Calculated properties

[r²SCAN] LiYPt2 [Fm-3m]: V/N = 18 A^3/atom
[r²SCAN] AlInMgTe₄ [I4̄]: V/N = 34 A^3/atom
[r²SCAN+rVV10] BiLuO₂I₂ [P4mm]: V/N = 24 A^3/atom
[GGA-PBE] WRaO₄ [I4₁/a]: V/N = 19 A^3/atom
[r²SCAN+rVV10] WOCl₂ [C2/m], spin-unpolarized: V/N = 19 A^3/atom
[r²SCAN] W2Co3Si [Cmcm]: V/N = 12 A^3/atom
[r²SCAN] K2Be3Se4 [Ibam]: V/N = 22 A^3/atom
[r²SCAN] ZrFeIr4 [I4/mmm]: V/N = 15 A^3/atom
[r²SCAN+rVV10] Fe₅TlTe₈ [P2]: V/N = 31 A^3/atom
[r²SCAN] Bi₂Ac₃As [P3̄m1]: V/N = 38 A^3/atom
[vdW-DF-cx] MgCl₂O₈ [P3̄]: V/N = 14 A^3/atom [measured: MgCl2O8 (P21/c): volume = 12.82 Å³/atom (296 K, diffraction)]
[GGA-PBE] GaMnCrC [R3m]: V/N = 11 A^3/atom
[r²SCAN+rVV10] FeTeI [Pmmn]: V/N = 30 A^3/atom
[r²SCAN] SnPt₂Y [Fm3̄m]: V/N = 19 A^3/atom
[r²SCAN] CuRb₂P [Cmcm]: V/N = 29 A^3/atom
[r²SCAN] MnCuTeO₆ [C2]: V/N = 11 A^3/atom
[r²SCAN] KCuFe2O4 [Pc]: V/N = 15 A^3/atom
[r²SCAN+U] MoCaF₆ [P1̄]: V/N = 17 A^3/atom
[r²SCAN] NpTcB4 [Pbam]: V/N = 10 A^3/atom
[HSE] LiPO3 [C2/c]: V/N = 11 A^3/atom [measured: LiPO3 (P21/c): volume = 11.91 Å³/atom (diffraction)]
[r²SCAN] MoPt2-type VPt2 [Immm]: V/N = 14 A^3/atom [measured: volume = 14.39 Å³/atom (diffraction)]
[r²SCAN+U] LiMnF5 [I-4]: V/N = 12 A^3/atom
[r²SCAN+U] FeTiRuO6 [P21]: V/N = 11 A^3/atom
[r²SCAN+rVV10] NdTe₃ [Cmcm]: V/N = 32 A^3/atom [measured: NdTe3 (Ama2): volume = 30.64 Å³/atom (diffraction)]